Simulation summary

Zn4MoZr (space group F-43m), ε_biax = +1% in the (111) plane / LAK / density of states within about 0.2 eV of the Fermi energy 0.405 states/eV per atom
Ga3SeS (space group P2/m) / r2SCAN+SOC / density of states within about 0.2 eV of the Fermi energy 0.247 states/eV per atom
In2BP2Sb (space group P3m1) / PBEsol+D3(BJ) (remark: doubtful) / density of states within about 0.2 eV of the Fermi energy 0.292 states/eV per atom
Ni2CaB2 (space group C2/c) / PBEsol / density of states within about 0.2 eV of the Fermi energy 0.260 states/eV per atom / G_Hill 69.98 GPa / Young's modulus E in the Hill approximation 180.7 GPa / polycrystalline Poisson's ratio ν (Hill average) 0.291 / polycrystalline longitudinal elastic wave velocity vl 6.902 km/s / shear sound speed (polycrystalline) 3.745 km/s
Pt2Nb (space group Immm), +1.6% biaxial strain parallel to (001), zero out-of-plane strain / r2SCAN / density of states within about 0.2 eV of the Fermi energy 0.568 states/eV per atom / ⟨vF⟩ 6.066 10⁵ m/s / ΔE vs. the undeformed cell 15.04 meV atom⁻¹ / mean in-plane stress (negative in compression) 9.027 GPa
ordered In0.75Ga0.25 (space group Pm-3m), cell parameters taken from In3Sn / BEEF-vdW (remark: doubtful) / density of states within about 0.2 eV of the Fermi energy 0.676 states/eV per atom / ⟨vF⟩ 8.234 10⁵ m/s
Pt2Cd3 (space group P-3m1) / MS-B86bl / density of states within about 0.2 eV of the Fermi energy 0.382 states/eV per atom
Pt3Mg2As (space group R-3m), cell parameters taken from Mg2Ni3As / LDA / density of states within about 0.2 eV of the Fermi energy 0.290 states/eV per atom
Zn2Ni3W (space group P4/mmm) / r2SCAN / density of states within about 0.2 eV of the Fermi energy 0.514 states/eV per atom / Drude ħω_p (rms average over x, y and z) 5.317 eV / intraband plasma energy for polarisation parallel to the basal plane 5.504 eV / free-carrier plasma energy in the c direction 4.920 eV / direction-averaged ρλ 10.11 10⁻¹⁶ Ω m² / in-plane ρ0 × λ (⊥ c) 9.312 10⁻¹⁶ Ω m²
In (space group I4/mmm) / r2SCAN+SOC / density of states within about 0.2 eV of the Fermi energy 0.404 states/eV per atom / ⟨vF⟩ 16.36 10⁵ m/s / Drude ħω_p (rms average over x, y and z) 10.54 eV / intraband plasma energy for polarisation parallel to the basal plane 10.49 eV / free-carrier plasma energy in the c direction 10.65 eV / direction-averaged ρλ 7.513 10⁻¹⁶ Ω m²; vs experiment: plasma energy 10.9 eV (unrestricted Drude plus two-Lorentz fit)
LiSbS (space group C2/m), P = 3 GPa / r2SCAN / density of states within about 0.2 eV of the Fermi energy 0.043 states/eV per atom
TiSSe (space group P-3m1) / vdW-DF3-opt2 / density of states within about 0.2 eV of the Fermi energy 0.251 states/eV per atom
Ag2LaCd (space group R-3m) / mBEEF / density of states within about 0.2 eV of the Fermi energy 0.766 states/eV per atom / ⟨vF⟩ 4.757 10⁵ m/s
MoW2Ta2N5 (space group P3m1), uniaxially strained by +1.6% along [0001] / HSE06 / density of states within about 0.2 eV of the Fermi energy 0.364 states/eV per atom / ΔE vs. the undeformed cell 4.737 meV atom⁻¹ / uniaxial normal stress (compression negative) 8.817 GPa
MgAg2Zn3 (space group P6/mmm) / r2SCAN / density of states within about 0.2 eV of the Fermi energy 0.284 states/eV per atom
MoNbSSe3 (space group P3m1) / LDA / density of states within about 0.2 eV of the Fermi energy 0.517 states/eV per atom
Pd3CoFe2 (space group P2/m) / HSE12s / density of states within about 0.2 eV of the Fermi energy 0.262 states/eV per atom / spin polarization around the Fermi energy -29.97 % / maximum local spin moment 3.682 μ_B
Zr2CB (space group Pmma) / BEEF-vdW / density of states within about 0.2 eV of the Fermi energy 0.400 states/eV per atom
ZrHf2S4Te2 (space group P3m1), P = 4 GPa / rVV10 / density of states within about 0.2 eV of the Fermi energy 0.278 states/eV per atom
ordered Ta0.5Nb0.5Mo (space group C2/m) / r2SCAN / density of states within about 0.2 eV of the Fermi energy 0.689 states/eV per atom / ⟨vF⟩ 6.624 10⁵ m/s / Drude ħω_p (rms average over x, y and z) 7.831 eV / direction-averaged ρλ 6.831 10⁻¹⁶ Ω m²
CuIrMo3Ti3 (space group R3) / N12 / density of states within about 0.2 eV of the Fermi energy 0.786 states/eV per atom
GaInZn2Sr (space group I4mm) / HSE06 / density of states within about 0.2 eV of the Fermi energy 0.317 states/eV per atom
Ag2Pt5Pd (space group Immm) / LDA / density of states within about 0.2 eV of the Fermi energy 0.984 states/eV per atom
Pd5AuAs (space group P4/mmm) / HSE06 / density of states within about 0.2 eV of the Fermi energy 0.356 states/eV per atom
corundum-type vanadium sesquioxide, ε_biax = -3.6% in the (10-10) plane / r2SCAN / density of states within about 0.2 eV of the Fermi energy 0.350 states/eV per atom / spin polarization around the Fermi energy 99.99 % / maximum local spin moment 1.623 μ_B / ΔE vs. the undeformed cell 16.57 meV atom⁻¹ / mean in-plane stress (negative in compression) -9.828 GPa; vs experiment: unstrained V2O3 (R-3c): ordered moment 1.2 μB (for V)
NbTaHf2Ge2 (space group Immm), +4.5% [001]/[010] shear strain / LDA / density of states within about 0.2 eV of the Fermi energy 0.482 states/eV per atom / ΔE vs. the undeformed cell 8.564 meV atom⁻¹ / σ_shear 3.474 GPa
CuIrW2 (space group I4/mmm) / SCAN / density of states within about 0.2 eV of the Fermi energy 1.002 states/eV per atom / ⟨vF⟩ 3.273 10⁵ m/s
TiPd3Au2 (space group Cmmm) / optB86b-vdW / density of states within about 0.2 eV of the Fermi energy 0.482 states/eV per atom
InCo2Ta (space group Fm-3m) / PBEsol+SOC / density of states within about 0.2 eV of the Fermi energy 0.409 states/eV per atom / maximum local spin moment 1.023 μ_B / maximum absolute local orbital moment 0.066 μ_B
CdZnZrY (space group I4/mmm) / WC / density of states within about 0.2 eV of the Fermi energy 0.961 states/eV per atom
Ag2Sb (space group Fm-3m), cell parameters taken from Rh2Sb / PBEsol / density of states within about 0.2 eV of the Fermi energy 0.291 states/eV per atom / ⟨vF⟩ 11.56 10⁵ m/s
Ni3Pd (space group I4/mmm), on the lattice of Pt3Pd / vdW-DF-C09 / density of states within about 0.2 eV of the Fermi energy 2.216 states/eV per atom / ⟨vF⟩ 1.918 10⁵ m/s / spin polarization around the Fermi energy -83.79 % / maximum local spin moment 0.783 μ_B